1. HfRhY (P4/nmm): r²SCAN+rVV10 incompressibility 100 GPa
2. Ag$_3$CsSe$_2$ (C2/m): r²SCANh cell volume per atom 27 Å^3/atom; vs experimental value: volume 26.02 Å³/atom (diffraction)
3. double perovskite tricalcium tungstate: a calculation of effective masses (r²SCAN on HSE06's structure, without spin-orbit coupling) energy separation between the CBM and the opposite-spin conduction band edge 0.00 eV, energy separation to the next conduction band at the CBM 0.19 eV, smallest energy separation to the next band among states near the valence band maximum 0.00 eV, minimum eigenvalue of the hole effective-mass tensor 3.19 mₑ, highest hole effective mass in any crystal direction 12.46 mₑ, absolute VBM offset between spin channels 0.00 eV
4. Ta3GeC2 (P63/mmc): r²SCAN, from the Fermi surface average plasma frequency 4.76 eV
5. VP6O12 (R-3): r²SCAN cell volume per atom 15 Å^3/atom
6. CaO$_6$SnTi$_2$ (Amm2): r²SCANh, of the electrons alone, at long wavelengths n$_{max}$ − n$_{min}$ 0.056, index of refraction (n) 2.184
7. GaNY$_3$ (Pm-3m), (110) surface: r²SCAN surface energy σ 1.3 J m⁻²
8. O$_{20}$Sn$_7$Ti$_3$ (Cmmm): r²SCANh, of the electrons alone, at long wavelengths n$_{max}$ − n$_{min}$ 0.137, index of refraction (n) 2.116
9. Al$_3$Nb$_2$Pd (P6$_3$/mmc): r²SCAN net magnetic moment μ 0.0 Bohr magnetons per atom
10. hexagonal GaInO$_3$: HSE computed minimum direct band gap 3.58 eV; vs experimental value: GaInO3 (β-Ga2O3 type, C2/m): band gap 3.3 eV (approximate)
11. NbS$_6$Ta$_3$ (P6$_3$22): HSE (remark: without scattering by spins, k-mesh untested) HSE06 lattice thermal conductivity in the a direction at 300 K from the phonon BTE 41.89 W m-1 K-1, HSE06 phonon thermal conductivity in the b direction at 300 K from Boltzmann transport theory 41.89 W m-1 K-1, κ$_L$ along c at 300 K (HSE06, phonon BTE) 16.46 W m-1 K-1, average isotopically pure lattice thermal conductivity at 300 K (BTE, HSE06) 33.66 W m-1 K-1, HSE06 BTE lattice thermal conductivity κ$_L$ in the best-conducting direction at 300 K 41.89 W m-1 K-1
12. C$_2$CoTa$_4$ (Cmcm): DFT-LDA spin-fluctuation repulsion parameter μₛ 0.31
13. BePSbSi (Cc), (31-1) surface: r²SCAN (remark: may be polar) surface energy σ 1.0 J m⁻²
14. CaIrB (Pnma): r²SCAN calculated density 7.19 g/cm^3, signed distance to the hull of all other phases (positive above) 145 meV/atom, cohesive energy per atom 5.64 eV atom⁻¹, total density of states (TDOS) at E$_F$ 0.44 per eV per atom
15. NaCl-type cobalt monohydride: r²SCAN computed E$_{gap}$ 0.2 eV
16. As$_2$Ca$_2$MnO$_2$Zn$_2$ (I4/mmm): r²SCAN calculated density 5.03 g/cm^3, signed distance to the hull of all other phases (positive above) 61 meV/atom, cohesive energy per atom 3.94 eV atom⁻¹, total density of states (TDOS) at E$_F$ 0.10 per eV per atom
17. Cl$_2$Sc$_2$Si (R-3m): r²SCAN+D4 net magnetic moment μ 0.0 Bohr magnetons per atom
18. CrO$_7$P$_2$ (P-1): r²SCAN+U maximum on-site magnetic moment 1.74 μ_B, net magnetization 0.18 T, energy of the lowest non-ferromagnetic order relative to the ferromagnetic state 10 meV per magnetic atom
19. SbSc$_3$Se$_2$ (C2/c): r²SCAN+rVV10 calculated density 5.26 g/cm^3, signed distance to the hull of all other phases (positive above) 40 meV/atom, cohesive energy per atom 5.06 eV atom⁻¹, total density of states (TDOS) at E$_F$ 0.506 per eV per atom
20. AgCl$_3$Zn (C2/c): r²SCAN+rVV10 calculated density 3.98 g/cm^3, signed distance to the hull of all other phases (positive above) 15 meV/atom, cohesive energy per atom 2.87 eV atom⁻¹
21. Ir$_3$Sm$_3$Zn (Cmcm): r²SCAN modulus of rigidity (G) 31 GPa, elastic modulus 85 GPa
22. HfRe (Pm-3m), (210) surface: r²SCAN E$_{vac}$ − E$_F$ 3.9 eV
23. delta′-dititanium nitride (I4$_1$/amd): phonons alone in r²SCAN, at 300 K electronic mean free path ℓ at T = 300 K from r²SCAN, with any spin–orbit coupling correction included 5.2 nm, electron-phonon resistivity ρ$_e$-ph at T = 300 K 38.29 uOhm cm
24. AlN$_2$Sc$_3$ (P6$_3$/mmc), element: Al: r²SCAN, harmonic lowest optical phonon frequency ω$_{opt}$(Γ) in r2SCAN (< 0 if imaginary) 67 cm⁻¹, highest optical phonon frequency at the Gamma point calculated with r2SCAN without LO/TO splitting 566 cm⁻¹, r2SCAN minimum phonon frequency ω$_{min}$ over cell-doubling modes (< 0 if imaginary) 42 cm⁻¹, wavenumber of the largest imaginary mode at the r²SCAN level (written as negative, 0 if absent) 0 cm⁻¹, r²SCAN maximum phonon frequency ω$_{max}$ 580 cm⁻¹, phonon DOS centroid (r2SCAN) 323 cm⁻¹
25. PrAlO3 (R-3c): r²SCAN κ$_L$ along a at 300 K (BTE, r2SCAN) 7.31 W m-1 K-1, component of the lattice thermal conductivity tensor along b at 300 K (DFT-r2SCAN, BTE) 7.31 W m-1 K-1, c-axis lattice thermal conductivity at 300 K from the Boltzmann transport equation with r2SCAN 10.44 W m-1 K-1, mean free path above which phonons carry half of the heat at 300 K (Boltzmann transport, r²SCAN) 4.4 nm, isotopically pure average lattice thermal conductivity at 300 K (r2SCAN, BTE) 8.36 W m-1 K-1, 4ph scattering rate Γ$_{4ph}$ normalised by the total rate for heat-carrying modes at 300 K (BTE with r2SCAN force constants) 9.1 %
26. HgMg$_2$Te$_3$ (Cc), (33-1) surface: r²SCAN+rVV10 surface energy σ 0.4 J m⁻²
27. dimorphite (tetraarsenic trisulfide) (Pnma), (120) surface: r²SCAN+rVV10 surface energy σ 0.2 J m⁻²
28. S$_5$Zr (Cmcm): rev-vdW-DF2 computed E$_{gap}$ 0.0 eV
29. Ga$_3$In$_2$P$_3$S$_3$ (Pmm2): HSE highest Γ-point phonon frequency without LO–TO splitting (HSE06) 393 cm⁻¹, HSE06 integrated intensity of the strongest infrared band 653 km/mol per formula unit, total IR intensity per unit volume (HSE06) 14.35 km/mol per Å³, HSE06 intensity of the strongest IR band as a share of the total IR intensity 18 %
30. I$_4$NaSb (C2/m), (100) surface: r²SCAN+rVV10 VBM depth below vacuum 6.5 eV
31. In$_3$Se$_4$ (R-3m): isotropic Eliashberg theory in PBEsol isotropic Eliashberg T$_c$ 0.3 K
32. SrPd2Sn4 (Cmcm), (311) surface: r²SCAN+rVV10 E$_{vac}$ − E$_F$ 3.9 eV